{"compound": "SrPdH4", "space_group": "Immm, No. 71", "system": "strained +1.5% in shear between [001] and [100]", "method": "LDA", "energy relative to the unstrained cell [meV/atom]": 0.118, "shear stress [GPa]": 0.215}
{"compound": "In2Ti2O7", "space_group": "C2/m, No. 12", "method": "r2SCAN", "lowest optical phonon at the zone centre (negative if imaginary) [cm⁻¹]": 107.4}
{"compound": "LiGaGe-type LiZnSb", "method": "r2SCAN", "formation energy [eV per atom]": -0.5}
{"compound": "HfNiAl5", "space_group": "P4/mmm, No. 123", "method": "PBEsol", "elastic constant C33 [GPa]": 210.9, "elastic constant C44 [GPa]": 54.56, "Poisson's ratio (Hill average)": 0.263, "longitudinal speed of sound in a polycrystal [km/s]": 6.042, "transverse speed of sound in a polycrystal [km/s]": 3.424, "elastic Debye temperature [K]": 451.5}
{"compound": "Mn5Ge", "space_group": "P-3m1", "method": "PBEsol", "net magnetic moment [μB per atom]": 0.5}
{"compound": "AgLu2AsSe2", "space_group": "I-4m2, No. 119", "method": "HSE06", "computed band gap [eV]": 2.2}
{"compound": "In2Al2N3Sb", "space_group": "Cm", "method": "LAK", "remark": "doubtful: it includes the strain energy of another functional's geometry", "formation energy [eV per atom]": -0.3}
{"compound": "Sr3Al2O6", "space_group": "I4/mmm, No. 139", "method": "mTASK", "hole mass (harmonic mean over directions) [m_e]": 1.062}
{"compound": "HfIrAuIn", "space_group": "F-43m", "method": "r2SCAN", "density of states within about 0.2 eV of the Fermi level [states/eV per atom]": 0.513, "mean Fermi velocity [10⁵ m/s]": 5.772, "Drude plasma energy (mean over directions) [eV]": 5.124, "resistivity times mean free path, ρλ (mean over directions) [10⁻¹⁶ Ω m²]": 11.85}
{"compound": "Sr2PtH4", "space_group": "I4/mmm", "method": "BEEF-vdW", "mean electron effective mass [electron masses]": 0.41}
{"compound": "Sc2TiN", "space_group": "Immm, No. 71", "system": "lattice parameters set to Sc2ZrN values", "method": "PBEsol", "electron-phonon coupling constant λ": 0.434, "electrons' mean free path at 300 K [nm]": 2.785}
{"compound": "TiTaCr4", "space_group": "F-43m, No. 216", "method": "optB88-vdW", "density of states within about 0.2 eV of the Fermi level [states/eV per atom]": 0.683}
{"compound": "RbHgBiBr3Cl3", "space_group": "P1, No. 1", "method": "MACE-MPA-0 (machine-learned potential)", "bulk modulus [GPa]": 6}
{"compound": "CaCo2Si2", "space_group": "I4/mmm", "method": "rSCAN", "density of states within about 0.2 eV of the Fermi level [states/eV per atom]": 0.361}
{"compound": "wurtzite CdO", "space_group": "P63mc", "method": "LDA", "remark": "without LO-TO splitting", "highest zone-center phonon frequency [cm⁻¹]": 445, "measured": "CdO (rocksalt, Fm-3m): highest zone-centre phonon = 262 cm⁻¹ (infrared measurements)"}
{"compound": "CaYAgIn", "space_group": "F-43m, No. 216", "method": "HSE06", "remark": "doubtful: it includes the strain energy of another functional's geometry", "formation energy [eV per atom]": -0.4}
{"compound": "SnI2", "space_group": "C2/m, No. 12", "method": "r2SCAN+rVV10", "volume [Å³ per atom]": 38}
{"compound": "TaMoRu4Pt2", "space_group": "I4/mmm, No. 139", "method": "r2SCAN", "density of states within about 0.2 eV of the Fermi level [states/eV per atom]": 0.537}
{"compound": "MnIr3", "space_group": "P4/mmm", "system": "+0.75% biaxial strain in the (110) plane", "method": "PBEsol+DMFT", "remark": "not the ground state", "largest lasting moment of a d shell in the paramagnet [μB]": 1.750, "largest instantaneous moment of a d shell [μB]": 2.618, "mass enhancement of the quasiparticles": 2.461}
{"compound": "TaRh2Zn", "space_group": "I4/mmm, No. 139", "method": "PBEsol", "elastic constant C13 [GPa]": 215.1, "elastic constant C33 [GPa]": 327.4, "elastic constant C44 [GPa]": 119.6, "Drude plasma energy (mean over directions) [eV]": 4.993, "Drude plasma energy (in the basal plane) [eV]": 2.778, "Drude plasma energy (along c) [eV]": 7.704}
{"compound": "Pb4S3O5", "space_group": "P1, No. 1", "method": "PBEsol", "volume [Å³ per atom]": 18}
{"compound": "pyrite-type GeO2", "method": "MACE-MPA-0 (machine-learned potential)", "formation energy [eV per atom]": -1.6, "measured": "GeO2 (phase not stated): formation enthalpy = -580 kJ/mol (298 K)"}
{"compound": "CrC", "space_group": "Fm-3m, No. 225", "system": "-1.6% biaxial strain parallel to (110)", "method": "PET-OMat-S (machine-learned potential)", "energy relative to the unstrained cell [meV/atom]": 7.730, "mean in-plane stress, positive in tension [GPa]": -9.357}
{"compound": "bcc Na", "system": "-2.25% biaxial strain parallel to (111)", "method": "rVV10", "remark": "doubtful: the k-mesh, or the interpolation on it, may be too coarse", "energy relative to the unstrained cell [meV/atom]": 2.324}